Simulation summary

With rVV10, we obtain for C4H5NO4S [P-1] an average volume per atom of 10 Å^3/atom. As measured, it has a volume of 10.29 Å³/atom (150 K, diffraction).
Calculations on cubic intermetallic Ta3Hg [Pm-3n] with vdW-DF-cx yield an average volume per atom of 18 Å^3/atom.
Calculations on triclinic C4H5N3O2 [P1] (at 6 GPa) with r2SCAN+D3(BJ) yield an average volume per atom of 8 Å^3/atom. In the lab, C4H5N3O2 (P1) at ambient pressure shows a volume of 9.69 Å³/atom (105 K, diffraction).
With HSE06, we obtain for cubic intermetallic MgSr [Pm-3m] an average volume per atom of 37 Å^3/atom.